| formula | symmetry | system | theory | volume per atom [Å³ per atom] | observed |
|---|---|---|---|---|---|
| B8 baria | - | uniaxially strained by -1.2% along [1-100] | SG4 | 19.8 | - |
| W2MoC2Si | Amm2 | - | PBEsol | 12.0 | - |
| SnMoS4 | R3m | - | vdW-DF3-opt1 | 19.8 | - |
| ordered HgSe0.75Te0.25 | R3m | (11-20) in-plane biaxial strain of +1.2% | HSE06 | 31.3 | - |
| CsLi2BiBr6 | R-3 | - | r2SCAN+D3(BJ) | 36.3 | - |
| In4Al3P4Sb3 | R3m | - | r²SCAN | 27.2 | - |
| SrCuNiP2 | I-4m2 | - | HSE06 | 15.7 | - |
| Sr4NiPtCu2P4 | Imm2 | -2% biaxial strain in the (001) plane | r²SCAN | 20.2 | - |
| Ca2MgNAs | P4/mmm | - | HSE06 | 19.2 | - |
| AuZnGaSe3 | Cm | - | PBEsol | 23.6 | - |
| SrCoAl6 | P4/mmm | - | vdW-DF2 | 19.9 | - |
| AgYZn4 | P6/mmm | - | MACE-MPA-0 (machine-learned potential) | 18.0 | - |
| Au2CdSiS3Te | Cm | - | CAM-B3LYP | 25.2 | - |
| MnPt5 | Cmmm | - | r²SCAN | 15.1 | - |
| Sc3FeO | Pm-3m | - | BEEF-vdW | 16.6 | - |
| L12 titanium trialuminide | - | - | BEEF-vdW | 15.7 | - |
| ordered Cd0.25Hg0.75Te | Amm2 | - | PET-MAD-S 1.6 (machine-learned potential) | 37.5 | - |
| Zr2Co2Sn | Cmmm | - | MACE-MPA-0 (machine-learned potential) | 17.8 | - |
| Ga3AlPAs3 | Pmm2 | +3% biaxial strain in the (001) plane | PET-OMAD-S (machine-learned potential) | 22.7 | - |
| LiPdH | P4/mmm | - | r2SCAN+SOC | 10.1 | - |
| RbInSe | Cmcm | - | PET-MAD-S 1.6 (machine-learned potential) | 33.7 | - |
| YZnSbS | R-3m | - | PET-OMAD-S+D3(BJ) (machine-learned potential) | 22.8 | - |
| AlSnCu | Ima2 | - | PBEsol | 17.1 | - |
| ICl | Cm | - | HSE06+D3(BJ) | 36.3 | ICl (P21/c): volume = 35.72 Å³/atom (diffraction) |